Computed values

Calculations on chalcopyrite LiGaTe2 with PBEsol yield a static k value of 10. Calculations on BaBiAlS4 in C2/m with r2SCAN yield a ΔHf of -1.3 eV atom⁻¹. With PET-OMat-S (machine-learned potential), we obtain for VMoPd10 in C2/m a polycrystalline shear modulus in the Voigt-Reuss-Hill approximation of 73.51 GPa, an isotropic Young's modulus in the Voigt–Reuss–Hill (VRH) scheme of 193.6 GPa, a Poisson's ratio (Hill) of 0.317, a longitudinal wave velocity of the polycrystalline aggregate of 4.964 km s⁻¹, an isotropic aggregate VS of 2.570 km s⁻¹ and a Debye temperature from elastic constants of 346.9 K. With LDA, we obtain for C38H22 in P21/c (at 2 GPa) (remark: doubtful) a conduction-band effective mass of 2.63 m_0. With PBEsol, we obtain for CrW3C2N2 in P3m1 a ΔHf of -0.3 eV atom⁻¹. With LDA, we obtain for La4SnAsTe2 in P2/m (remark: doubtful: it includes the strain energy of another functional's geometry) a ΔHf of -1.4 eV atom⁻¹. With RPA@r2SCAN, we obtain for ZrRuCoAl in F-43m (remark: doubtful: it includes the strain energy of another functional's geometry) a ΔHf of -0.6 eV atom⁻¹. Calculations on half-Heusler MgCuSb in F-43m (+1.5% biaxial strain in the (001) plane) with PBEsol (remark: without LO-TO splitting) yield a highest optical phonon frequency at Γ of 223 cm-1. Calculations on post-perovskite MgGeO3 in Cmcm (-1% biaxial strain in the (001) plane) with optB88-vdW yield an orientationally averaged effective hole mass (harmonic average) of 1.742 m_0. Calculations on ReWS3Se in P3m1 with HSE06+D3(BJ) yield a ΔHf of -0.6 eV atom⁻¹. Calculations on thiourea phase I (CH4N2S) with MACE-MPA-0+D3(BJ) (machine-learned potential) yield a mean atomic volume of 11 Å³/atom. Calculations on Y6In2N in Fm-3m with r2SCAN (remark: doubtful) yield a DOS near EF (about ±0.2 eV) of 0.823 states/eV per atom. With SOGGA11, we obtain for HfMnAuRh in F-43m a ΔHf of -0.5 eV atom⁻¹. Calculations on LaO2 in C2/m with PBEsol yield a bulk modulus B of 131 GPa. With vdW-DF-cx, we obtain for Cd4SSe2Te in Amm2 (at 4 GPa) a mean atomic volume of 27 Å³/atom. Calculations on Pd6SbTe2 in I4mm (+1% biaxial strain in the (001) plane) with HISS yield a DOS near EF (about ±0.2 eV) of 0.308 states/eV per atom, an energy difference ΔE with respect to the unstrained lattice of 1.114 meV per atom and a ⟨σ∥⟩ (tension positive) of 0.837 GPa. With rVV10, we obtain for Zr4Se5S3 in Pm a mean atomic volume of 25 Å³/atom. With PBEsol, we obtain for ZnGeF6 in P-31c a bulk modulus B of 42 GPa. Calculations on C10H6Te2 in P-1 (-3.6% biaxial strain in the (001) plane) with PET-OMAD-S+D3(BJ) (machine-learned potential) yield a mean atomic volume of 11 Å³/atom. As measured, unstrained C10H6Te2 (P-1) has a volume of 13.11 Å³/atom (298 K, diffraction). With PET-OMat-S (machine-learned potential), we obtain for NiIr2Si2 in P-3m1 a polycrystalline shear modulus in the Voigt-Reuss-Hill approximation of 74.77 GPa, an isotropic Young's modulus in the Voigt–Reuss–Hill (VRH) scheme of 201.1 GPa, an elastic stiffness c11 of 317.6 GPa, an elastic stiffness c12 of 188.1 GPa, an elastic stiffness c13 of 134.8 GPa and an elastic stiffness c33 of 394.6 GPa. With PET-MAD-S 1.6 (machine-learned potential), we obtain for Ba2GaTaO6 in Fm-3m a mean atomic volume of 13 Å³/atom. Calculations on FeSbO4 in C2 with r2SCAN (remark: doubtful: it includes the strain energy of another functional's geometry) yield a ΔHf of -1.3 eV atom⁻¹. With r2SCAN+SOC, we obtain for Hf2Ge in I4/mcm (-0.8% biaxial strain in the (110) plane) a mean atomic volume of 19 Å³/atom. Calculations on TaNbW2Co8 in P3m1 (-4.5% uniaxial strain along [1-100]) with PET-OMat-S (machine-learned potential) yield a mean atomic volume of 12 Å³/atom. With r2SCAN, we obtain for Zn2SnPbW2O12 in P-3 a mean atomic volume of 11 Å³/atom. Calculations on MnSO4 in Cmcm with PBEsol yield an orientationally averaged effective hole mass (harmonic average) of 1.234 m_0 and a largest atomic spin magnetic moment of 4.520 μ_B. As measured, it has an ordered moment of 4.8 μB (orthorhombic, for Mn, 4.2 K). Calculations on Ti4Se6TeS in P1 (on the lattice of Mo4Se6TeS) with mBEEF yield a DOS near EF (about ±0.4 eV) of 0.293 states/eV per atom. Calculations on TiWPtCu in Pm with r2SCAN yield an average Pt-site bond length (first coordination sphere) of 2.791 Å. Calculations on Ti2Pd2GeSi in Pmc21 with HSE06 yield a mean atomic volume of 15 Å³/atom. Calculations on an isolated sheet of Hf2S3Se with HSEsol yield an ionization potential (IP) of 6.6 eV. Calculations on HfZrTi2S4Se4 in C2/m (at 4 GPa) with SCAN+rVV10 yield a mean atomic volume of 20 Å³/atom. With r2SCAN+D3(BJ), we obtain for Nb3VSe10 in Pm (+2% biaxial strain in the (001) plane, other dimensions held) an average nearest-neighbor distance ⟨dNN⟩ of 2.384 Å, a shortest center-to-vertex distance in the Nb coordination polyhedron of 2.278 Å and a first-shell Nb bond distance (max.) of 2.882 Å.